crystal, symmetry, system, functional, result, expt.
InGa4Sb5, "R3m, rhombohedral", -, DFT-PBEsol, lowest optical phonon at the zone centre (negative if imaginary) 28.18 cm⁻¹; mean lattice thermal conductivity at 300 K 12.74 W/(m K); lattice thermal conductivity across the c axis at 300 K 13.97 W/(m K); mean lattice thermal conductivity at 300 K with a single isotope of each element 12.91 W/(m K), "Ga0.8In0.2Sb (alloy, F-43m): thermal conductivity = 0.068 W/(cm K) (polycrystal, 300 K)"
Li2CdI4, "P-42m, tetragonal", "+2.4% (001) biaxial strain, out-of-plane dimension fixed", DFT (LDA), lowest optical phonon at the zone centre (negative if imaginary) 38.51 cm⁻¹; mean electronic relative permittivity 3.983; long-wavelength refractive index (mean over directions) 1.996; birefringence (extraordinary less ordinary index) -0.007, -
Heusler HfNi2Ga, -, -, TPSS, density of states within about 0.2 eV of the Fermi level 0.696 states/eV per atom; mean Fermi velocity 3.592 10⁵ m/s, -
hafnon (HfSiO4), -, -, DFT-PBEsol, shear modulus (Hill average) 111.0 GPa; Young's modulus (Hill average) 287.7 GPa; elastic constant C11 441.3 GPa; elastic constant C12 73.32 GPa; elastic constant C13 152.9 GPa; elastic constant C33 491.8 GPa, "Young's modulus = 297 GPa (powder, nanoindentation)"
PtAl6Ge2, "P-62m, hexagonal", -, hybrid DFT (HSE06), density of states within about 0.2 eV of the Fermi level 0.225 states/eV per atom, -
Fe2Pt2Al, "C2/m, monoclinic", -, DFT-PBEsol, net magnetic moment 1.11 μB/atom, -
YZnPO, P4/nmm, -, DFT (r2SCAN), lattice constant a 3.883 Å; lattice constant c 8.667 Å; density 5.116 g/cm³; mean distance to the nearest neighbour 2.344 Å, -
CaMgGa3, "I-4m2, tetragonal", -, DFT-PBEsol, phonon-limited resistivity at 300 K 15.3 μΩ cm, -
Na2ZnSiSe2S2, "C2, monoclinic", -, DFT (r2SCAN), static dielectric constant 10.0, -
Sc4Co, "I4/m, tetragonal", "(100) biaxial strain, ε = -0.5%", hybrid DFT (HSE06), "density of states within about 0.2 eV of the Fermi level 0.807 states/eV per atom; energy relative to the unstrained cell 0.239 meV/atom; mean in-plane stress, positive in tension -0.261 GPa", -
Sc4AsSbPBi, "P2/m, monoclinic", -, SCAN+rVV10, volume 22.6 Å³/atom, -
BiNbO4, "Cmc21, orthorhombic", -, DFT (LDA), mean electron effective mass 0.65 m_e, -